Computed values

We ran DFT-PBEsol on TiNbSe4 in C2/m and found that its volume is 23 Å3/atom.
When a free-standing 2D crystal of Ni2Al2Se5 in P-3m1 (1-layer) is calculated with DFT (r2SCAN) (remark: not the ground state; doubtful), the work function is 3.9 eV.
We ran DFT (r2SCAN) on a neutral vacancy on the Te sublattice (V_Te) (5-fold site) in Hf2InTe4 in P2/m (relative to the pure elements, supercell of 28 atoms) and found that its defect formation energy is 2.2 eV.
When NiB (Cmcm) is measured, the volume is 8.02 Å³/atom (diffraction). We ran DFT (r2SCAN) on nickel monoboride in Cmcm and found that its volume is 8 Å3/atom.
We ran SevenNet-l3i5 (machine-learned potential) on a neutral vacancy on the Si sublattice (V_Si) in Zr2CoSi in Pmc2_1 (relative to the pure elements, supercell of 32 atoms) and found that its defect formation energy is 2.9 eV.
We ran PBEsol+DMFT on a neutral vacancy on the Mg sublattice (V_Mg) (site 1 of 2) in Mg3Pd12Al in P4/mmm (32-atom supercell) and found that its maximum dynamically screened moment of a d shell in the paramagnetic state is 0.112 μB and its maximum instantaneous local moment of a d shell is 0.688 μB.
When a (001) slab of Ta2Mn in I4/mmm (9.7 Å thick film) is calculated with r2SCAN+rVV10, the average DOS within approximately ±0.2 eV of the Fermi level is 0.906 states/eV per atom.
We ran DFT (r2SCAN) on the (100) surface of Zn2NI in Pnma (9.5 Å film) and found that its IP is 5.9 eV.
When a neutral Te interstitial (Te_i) in BaCuCrTe3 in P2_1/m (relative to the pure elements, supercell of 24 atoms) is calculated with BEEF-vdW (remark: doubtful: it includes the strain energy of another functional's geometry), the defect formation energy is 0.9 eV.
When a Co atom occupying a Pt lattice site (Co_Pt) (site 5 of 6) in Pt6Pd4Si5 in C2 (1 in every 12 substituted) is calculated with DFT (r2SCAN), the average DOS within approximately ±0.4 eV of the Fermi level is 0.339 states/eV per atom.
We ran CAM-B3LYP on BiSb3Te3S3 in Pm and found that its calculated electronic band gap is 3.0 eV.
We ran r2SCAN+D3(BJ)-ATM on a neutral vacancy on the Cu sublattice (V_Cu) (16-fold site) in ScCu5 in F-43m (48-atom simulation cell, Cu-rich chemical potentials) (remark: doubtful: a label or description may not fit the structure that was computed) and found that its defect formation energy is 1.4 eV.
We ran HISS on a slab model of the (101) surface of Nb5Ga3 (~11 Å thick, outermost Nb replaced by Ta) and found that its work function is 4.2 eV.
We ran hybrid DFT (HSE06) on Cu2GeS2Se in Imm2 (remark: doubtful) and found that its calculated minimum direct band gap is 0.692 eV.
When a neutral Sr interstitial (Sr_i) in SrMg2Ti2O7 in Imm2 (relative to the pure elements, supercell of 24 atoms) is calculated with SevenNet-l3i5 (machine-learned potential), the defect formation energy is 3.8 eV.
When La3IrNi2Sn3 in P-62m is calculated with DFT-PBEsol (remark: without LO-TO splitting), the top zone-centre optical mode is 183 cm^-1.